Computed values

vdW-DF-C09 gives auric fluoride (space group C2/m) (in the CuF3 lattice) (remark: doubtful: a missing or small moment may come from starting with too little spin, or none) a density of electronic states g(E) within roughly 0.2 eV on either side of the Fermi level of 0.444 states/eV per atom.
PBEsol gives samarium disulfide (space group P21/c) a mass density of 5.860 g/cm^3, an average distance from each atom to its closest neighbor of 2.556 angstrom, a lattice parameter a of 7.991 angstrom, a b-axis length of 3.926 angstrom, a unit-cell edge length c of 7.749 angstrom and a conventional unit cell angle β of 90.16 deg. In the lab, SmS2 (cubic) shows a density of 5.66 g/cm³.
EAM (force field) predicts that TaCoAg (space group Cmcm) (remark: doubtful: it relaxed to a cell whose proportions differ from the given one's by over 8%) has a mean atomic volume of 15.4 Å^3/atom.
r2SCAN predicts that YSi3 (space group Pm-3m) has a formation enthalpy of -0.12 eV per atom.
HSE06+D3 predicts that La2PbI2 (space group R-3m) (+1% biaxial strain in the (001) plane) has a strong-absorption onset (α = 10 μm⁻¹) of 1.133 eV, a spectral reflectance at 589 nm of 24.40 %, a refractive index at 589 nm of 2.425, an optical constant k at λ = 589 nm of 1.048, a refractive index at 193 nm of 1.666 and an optical constant k at λ = 193 nm of 1.895.
PET-OMat-S (machine-learned potential) predicts that PtAl4Ga (space group P4/mmm) (remark: without LO-TO splitting) has a highest phonon wavenumber at q = 0 (without LO–TO splitting) of 327 1/cm.
r2SCAN predicts that PdAgZnAl (space group F-43m) has a bulk modulus B0 of 139 GPa.
PBEsol predicts that SrIn2SnO6 (space group R-3) (remark: doubtful) has a mh* (harmonic average over directions) of 2.256 m_e.
HSE06 predicts that Nb3Se (space group Pm-3n) has a mean atomic volume of 16.7 Å^3/atom.
EAM (force field) gives Ni3Fe (space group I4/mmm) a mean atomic volume of 11.1 Å^3/atom. In the lab, Ni3Fe (Pm-3m) shows a volume of 11.14 Å³/atom (diffraction).
vdW-DF-C09 gives Li2SiTe3 (space group Imm2) a formation enthalpy of -0.47 eV per atom.
r2SCAN gives NbMoW4CN5 (space group Pm) a lattice parameter a of 5.006 angstrom, a b-axis length of 2.885 angstrom, a unit-cell edge length c of 8.568 angstrom, a mass density of 13.50 g/cm^3, an average distance from each atom to its closest neighbor of 2.172 angstrom and a conventional unit cell angle β of 90.07 deg.
r2SCAN+rVV10 gives Sr2ScNbO6 (space group I4/m) (remark: doubtful: it includes the strain energy of another functional's geometry) a formation enthalpy of -3.46 eV per atom.
vdW-DF-cx gives In2Cu3SnSb3 (space group Cm) (uniaxially strained by -3% along [010]) (remark: doubtful) a density of electronic states g(E) within roughly 0.2 eV on either side of the Fermi level of 0.441 states/eV per atom.
mBEEF gives Sc5Sb4S (space group Immm) (remark: doubtful: it includes the strain energy of another functional's geometry) a formation enthalpy of -1.18 eV per atom.
r2SCAN gives HgSnF6 (space group R-3) (in the HgVF6 lattice) a calculated Eg (direct) of 3.128 eV.
LDA predicts that FeCoNi (space group P3m1) (in the RuCoNi lattice) has a net magnetic moment μ of 1.58 μ_B/atom. As measured, unstrained Fe0.3333Co0.3333Ni0.3333 (alloy, Fm-3m) has a saturation moment per atom of 1.7 μB (5 K, SQUID magnetometry).
r2SCAN predicts that zinc-blende AlAs (space group F-43m) has an electron effective mass m* of 0.32 m_e. In the lab, AlAs (F-43m) shows an electron mass of 0.35 m_e (zincblende, 300 K).
PBEsol predicts that Au8Zn2Al (space group C2/m) has a mean atomic volume of 16.2 Å^3/atom.
PBEsol gives Heusler MnFe2Si (-1.5% isotropic strain within the (001) plane) a density of electronic states g(E) within roughly 0.2 eV on either side of the Fermi level of 0.889 states/eV per atom, an average vF of 1.388 10⁵ m/s, a spin polarization ratio near the Fermi energy of 96.48 %, a maximum site-projected spin moment of 2.330 Bohr magnetons, an E_strained − E_unstrained of 0.477 meV per atom and an average in-plane stress (tensile positive) of -1.438 GPa.
PBEsol+DMFT predicts that Ta4Nb3 (space group P6/mmm) (in the Ta4V3 lattice) has a largest screened d-shell local moment in the paramagnetic phase of 0.086 Bohr magnetons, a largest equal-time local magnetic moment of any d shell of 1.704 Bohr magnetons and a mass enhancement m*/m of 1.029.
HSEsol gives TiNiCu4Al2 (space group Pmmm) (-1% isotropic strain within the (010) plane) a density of electronic states g(E) within roughly 0.2 eV on either side of the Fermi level of 0.407 states/eV per atom.
r2SCAN+SOC gives Zr2RuGe2 (space group P4/mbm) (uniaxially strained by -1% along [110]) a mean atomic volume of 17.4 Å^3/atom.
r2SCAN gives Ti8CoZn3 (space group P4/mmm) (+1.5% shear strain between [110] and [001]) an average distance from each atom to its closest neighbor of 2.690 angstrom, a minimum first-shell coordination distance d_min of Zn of 2.729 angstrom and a largest Zn–ligand distance in the first coordination shell of 3.000 angstrom.